formula, space group, functional, remark, static dielectric constant κ, expt.
LiI, Fm-3m, PBEsol, -, 14.2, static permittivity 16.85
BaNd2Ti3O10, P21/m, r2SCAN+D3, it relaxed far from the starting structure, 67.0, "BaNd2Ti3O10 (phase not stated): static permittivity 60 (ceramic, at 4.2 GHz)"
wurtzite zinc sulphide, -, HSE06+D3, -, 7.8, "ZnS (phase not stated): static permittivity 8 (polycrystal, Irtran 2, at 8.5-12 GHz)"
barium nickel fluoride (BaNiF4), "Cmc2_1, no. 36", "r2SCAN+rVV10, with HSE06's ε∞", -, 9.3, -
α-sodium molybdate, -, PBE+D3, -, 6.2, "static permittivity 4.1 (ceramic, microwave, 13.394 GHz)"
Be2(BO3)(OH), "Pbca, no. 61", r2SCAN+D3, -, 4.7, -
rock-salt europium(II) sulfide, -, HSE06, -, 13.9, static permittivity 11.1
cubic magnesium silicide, -, PBEsol, -, 23.0, static permittivity 20
thortveitite-type manganese(II) pyrophosphate, -, HSEsol, -, 8.9, "static permittivity 7.34 (powder, microwave dielectric measurement)"
rutile manganese difluoride, "P4_2/mnm, no. 136", PBE+D3, D3 may have made this false, 9.3, -
spinel zinc chromite, -, PBEsol+U, "on the crystal relaxed again in that, with a U of 2.8 eV on Cr", 9.8, -
BaY2ZnO5, "Pnma, no. 62", PBE0, -, 19.9, "static permittivity 15.4 (ceramic, at 10 GHz)"
cadmium chromium sulfide thiospinel, -, "r2SCAN+D4, with HSE06's ε∞", -, 10.2, "static permittivity 9.79 (spinel, 300 K)"
rock-salt barium selenide, "Fm-3m, no. 225", revPBE, -, 15.1, static permittivity 10.7
BaSm2CuO5, "Pnma, no. 62", revPBE, -, 27.8, static permittivity 16.5 (at 9.9 GHz)
ErFeO3 orthoferrite, -, HSEsol, -, 24.1, -